{"formula": "Zn2CdMg4STe6", "sg": "Cm", "xc": "DFT-PBEsol", "computed direct gap Eg,dir [eV]": 1.258}
{"formula": "Hf7SiC2N2", "sg": "Pmm2", "xc": "BEEF-vdW", "N(E) within ~0.4 eV of EF [states/eV per atom]": 0.498}
{"formula": "SrGe2P2", "sg": "R-3m", "case": "uniaxial [0001] strain of -0.75%", "xc": "rev-vdW-DF2", "volume [Å³/atom]": 22}
{"formula": "TiYGe", "sg": "P4/nmm", "xc": "AM05", "remark": "doubtful: it includes the strain energy of another functional's geometry", "heat of formation [eV/atom]": -0.7}
{"formula": "GaPdHf", "sg": "P-62m", "xc": "AM05", "volume [Å³/atom]": 17, "experiment": "GaPdHf (P-62c): volume 16.99 Å³/atom (293 K, diffraction)"}
{"formula": "Bi2Sb2Se3", "sg": "R-3m", "case": "in the Bi2Sb2S3 lattice", "xc": "rev-vdW-DF2", "mean NN distance [Å]": 2.892, "first-shell ⟨d⟩ at the Se site [Å]": 2.948}
{"formula": "RhSn4", "sg": "P3121", "case": "+1% biaxial strain in the (11-20) plane", "xc": "DFT-r2SCAN", "N(E) within ~0.4 eV of EF [states/eV per atom]": 0.293, "elastic strain energy [meV atom⁻¹]": 2.048, "mean biaxial stress (tension positive) [GPa]": 1.404}
{"formula": "Hg7CdS5Se3", "sg": "P3m1", "xc": "r2SCAN0", "computed direct gap Eg,dir [eV]": 0.910}
{"formula": "GaSc3O", "sg": "Pm-3m", "xc": "BEEF-vdW", "remark": "doubtful: it includes the strain energy of another functional's geometry", "heat of formation [eV/atom]": -1.5}
{"formula": "Co2ScK3O6", "sg": "Pnnm", "xc": "PBE+U", "lattice parameter a [Å]": 6.914, "cell length b [Å]": 10.09, "c-axis length [Å]": 5.975}
{"formula": "In4NSb3", "sg": "P3m1", "xc": "DFT-HSE06", "N(E) within ~0.2 eV of EF [states/eV per atom]": 0.122}
{"formula": "Cd2LaSiN", "sg": "Cmcm", "xc": "MS1", "N(E) within ~0.2 eV of EF [states/eV per atom]": 0.218}
{"formula": "Gd2AgZn", "sg": "P4/mmm", "case": "+1% biaxial strain in the (001) plane", "xc": "DFT-PBEsol", "volume [Å³/atom]": 23}
{"formula": "MgTa2S4", "sg": "Imm2", "case": "at 4 GPa", "xc": "PET-MAD-S 1.6 (machine-learned potential)", "polycrystalline shear modulus in the Voigt-Reuss-Hill approximation [GPa]": 33.45, "polycrystalline Young's modulus (Hill) [GPa]": 90.29, "Poisson's ratio from the Hill-averaged bulk and shear moduli": 0.349, "polycrystalline longitudinal sound velocity [km/s]": 4.586, "speed of sound (shear waves, polycrystal) [km/s]": 2.206, "Debye temperature (elastic) [K]": 283.0}
{"formula": "SrMoSe3", "sg": "Pm-3m", "xc": "rMS-RPBEl", "volume [Å³/atom]": 25}
{"formula": "Ga3Y", "sg": "Pm-3m", "xc": "LAK", "volume [Å³/atom]": 20}